First-principles data

CoNi4Cu3 in Cmm2
functional: DFT-LDA
density of electronic states g(E) within roughly 0.2 eV on either side of the Fermi level: 1.183 states/eV per atom
spin polarization near EF: -65.21 %
highest spin moment of any atom: 1.493 Bohr magnetons

Hf4AuGeC2 in P-6m2, +3% biaxial strain in the (0001) plane
functional: DFT (PBEsol)
density of electronic states g(E) within roughly 0.2 eV on either side of the Fermi level: 0.470 states/eV per atom
strain energy per atom: 26.78 meV/atom
average in-plane stress (tensile positive): 8.522 GPa

TaPd in P4/nmm, -1% uniaxial strain along [100]
functional: DFT-LDA
density of electronic states g(E) within roughly 0.2 eV on either side of the Fermi level: 0.569 states/eV per atom
avg. Fermi velocity vF: 4.445 10⁵ m/s
strain energy per atom: 0.529 meV/atom
uniaxial stress (tension positive): -0.930 GPa

Hf3S4SeTe in P3m1, ε_biax = +1.6% in the (0001) plane, all other strains zero
functional: LAK
density of electronic states g(E) within roughly 0.2 eV on either side of the Fermi level: 0.194 states/eV per atom

ordered Sc2Al0.5In0.5Si2 in P4/m, [110]–[001] shear strain: +6.75%
functional: DFT (PBEsol)
density of electronic states g(E) within roughly 0.2 eV on either side of the Fermi level: 0.372 states/eV per atom
strain energy per atom: 23.65 meV/atom
shearing stress: 6.368 GPa

Zr2Co3Ni in R-3m, +0.75% (10-10) biaxial strain
functional: r2SCAN+SOC
density of electronic states g(E) within roughly 0.2 eV on either side of the Fermi level: 1.244 states/eV per atom

Sc2AlCo3 in R-3m, on the lattice of Sc2FeCo3
functional: PBEsol+SOC
density of electronic states g(E) within roughly 0.2 eV on either side of the Fermi level: 1.385 states/eV per atom

Li2Al in Cmcm
functional: DFT (PBEsol)
density of electronic states g(E) within roughly 0.2 eV on either side of the Fermi level: 0.377 states/eV per atom

IrGa2Al6 in P-62m
functional: r2SCAN meta-GGA
density of electronic states g(E) within roughly 0.2 eV on either side of the Fermi level: 0.277 states/eV per atom
Hill shear modulus: 41.92 GPa
polycrystalline Young's modulus (Hill): 109.2 GPa
elastic constant C11: 182.4 GPa
elastic constant C12: 54.84 GPa
elastic constant C13: 69.14 GPa

PbSn2Zn2Te5 in I4mm
functional: r2SCAN meta-GGA
density of electronic states g(E) within roughly 0.2 eV on either side of the Fermi level: 0.142 states/eV per atom

SrAlB2O6 in R-3, at a pressure of 6 GPa
functional: r2SCAN+rVV10
density of electronic states g(E) within roughly 0.2 eV on either side of the Fermi level: 0.771 states/eV per atom

Co4Pd in R-3m, without spin polarization
functional: DFT-LDA
density of electronic states g(E) within roughly 0.2 eV on either side of the Fermi level: 2.344 states/eV per atom

MgFePd6 in P4/mmm, -2% (001) biaxial strain
functional: r2SCAN meta-GGA
density of electronic states g(E) within roughly 0.2 eV on either side of the Fermi level: 0.744 states/eV per atom
spin polarization near EF: -26.49 %
highest spin moment of any atom: 3.442 Bohr magnetons

ordered SnSe0.75Te0.25 in Pm, lattice fixed to that of Ge4Se3Te
functional: DFT-LDA
density of electronic states g(E) within roughly 0.2 eV on either side of the Fermi level: 0.070 states/eV per atom

TaW2S6 in Cm, +0.8% [010] uniaxial strain
functional: GAM
density of electronic states g(E) within roughly 0.2 eV on either side of the Fermi level: 0.301 states/eV per atom

CrRu5Si4 in P4/mmm
functional: AM05
remark: not the ground state
density of electronic states g(E) within roughly 0.2 eV on either side of the Fermi level: 0.419 states/eV per atom
highest spin moment of any atom: 1.885 Bohr magnetons

AuCu3-type lanthanum tristannide
functional: r2SCAN meta-GGA
density of electronic states g(E) within roughly 0.2 eV on either side of the Fermi level: 0.611 states/eV per atom
avg. Fermi velocity vF: 6.729 10⁵ m/s
Hill shear modulus: 28.50 GPa
polycrystalline Young's modulus (Hill): 73.73 GPa
elastic constant C11: 85.87 GPa
elastic constant C12: 46.31 GPa
experiment: Young's modulus = 64 GPa (nanoindentation), C11 = 70.5 GPa (295 K, inelastic neutron scattering), C12 = 42 GPa (295 K, inelastic neutron scattering)

IrSn2 in Fm-3m
functional: r2SCAN meta-GGA
density of electronic states g(E) within roughly 0.2 eV on either side of the Fermi level: 0.405 states/eV per atom
avg. Fermi velocity vF: 8.080 10⁵ m/s

Y2TiPd6 in P6/mmm, lattice fixed to that of Y2TiCu6
functional: DFT (PBEsol)
density of electronic states g(E) within roughly 0.2 eV on either side of the Fermi level: 0.907 states/eV per atom
spin polarization near EF: 7.28 %
highest spin moment of any atom: 0.579 Bohr magnetons

nickel trialuminide in Pmmm, -0.8% (010) biaxial strain
functional: v2-sregTM
density of electronic states g(E) within roughly 0.2 eV on either side of the Fermi level: 0.409 states/eV per atom
avg. Fermi velocity vF: 7.140 10⁵ m/s

D019 Fe3Ga, parallel spins
functional: mTASK
density of electronic states g(E) within roughly 0.2 eV on either side of the Fermi level: 0.595 states/eV per atom
spin polarization near EF: -47.88 %
highest spin moment of any atom: 2.656 Bohr magnetons
experiment: Fe3Ga (Fm-3m): ordered moment = 1.5 μB (for Fe, 298 K, site A)

Ta2Co in I4/mcm, -1% biaxial strain in the (110) plane
functional: DFT (PBEsol)
remark: doubtful: the average over energy may be far from the value at the Fermi level itself, and can even change the other way
density of electronic states g(E) within roughly 0.2 eV on either side of the Fermi level: 0.813 states/eV per atom

Ta2GaC MAX phase
functional: r2SCAN meta-GGA
density of electronic states g(E) within roughly 0.2 eV on either side of the Fermi level: 0.358 states/eV per atom

Cr4Mo in R-3m, lattice fixed to that of V4Mo
functional: DFT-LDA
density of electronic states g(E) within roughly 0.2 eV on either side of the Fermi level: 0.869 states/eV per atom

Co3Ge in Fm-3m
functional: WC
density of electronic states g(E) within roughly 0.2 eV on either side of the Fermi level: 1.260 states/eV per atom
avg. Fermi velocity vF: 2.084 10⁵ m/s
spin polarization near EF: -64.79 %
highest spin moment of any atom: 1.501 Bohr magnetons

AgTl5 in P4/mmm
functional: DFT (PBEsol)
density of electronic states g(E) within roughly 0.2 eV on either side of the Fermi level: 0.498 states/eV per atom
Hill shear modulus: 5.20 GPa
polycrystalline Young's modulus (Hill): 14.96 GPa
elastic constant C11: 45.63 GPa
elastic constant C12: 36.07 GPa
elastic constant C13: 38.32 GPa

Ba3In2Ge4 in C2/m
functional: WC
density of electronic states g(E) within roughly 0.2 eV on either side of the Fermi level: 0.120 states/eV per atom

NbV5 in P-3m1
functional: DFT (PBEsol)
density of electronic states g(E) within roughly 0.2 eV on either side of the Fermi level: 1.607 states/eV per atom
Hill shear modulus: 40.85 GPa
polycrystalline Young's modulus (Hill): 114.4 GPa
elastic constant C11: 242.9 GPa
elastic constant C12: 160.6 GPa
elastic constant C13: 172.5 GPa

MoRu4Co3 in Cmm2, at a pressure of 4.5 GPa
functional: OFR2
density of electronic states g(E) within roughly 0.2 eV on either side of the Fermi level: 1.007 states/eV per atom
spin polarization near EF: -2.18 %
highest spin moment of any atom: 0.888 Bohr magnetons

CrPt6Pb in P4/mmm
functional: OFR2
density of electronic states g(E) within roughly 0.2 eV on either side of the Fermi level: 1.046 states/eV per atom
spin polarization near EF: 51.42 %
highest spin moment of any atom: 2.894 Bohr magnetons

PdNi2InSb in P3m1, +2% (0001) biaxial strain
functional: BEEF-vdW
density of electronic states g(E) within roughly 0.2 eV on either side of the Fermi level: 0.605 states/eV per atom
strain energy per atom: 9.461 meV/atom
average in-plane stress (tensile positive): 4.340 GPa

MnNi5 in P-62m
functional: PBEsol+SOC
density of electronic states g(E) within roughly 0.2 eV on either side of the Fermi level: 1.434 states/eV per atom
highest spin moment of any atom: 2.940 Bohr magnetons
magnitude of the largest atomic orbital magnetic moment: 0.046 Bohr magnetons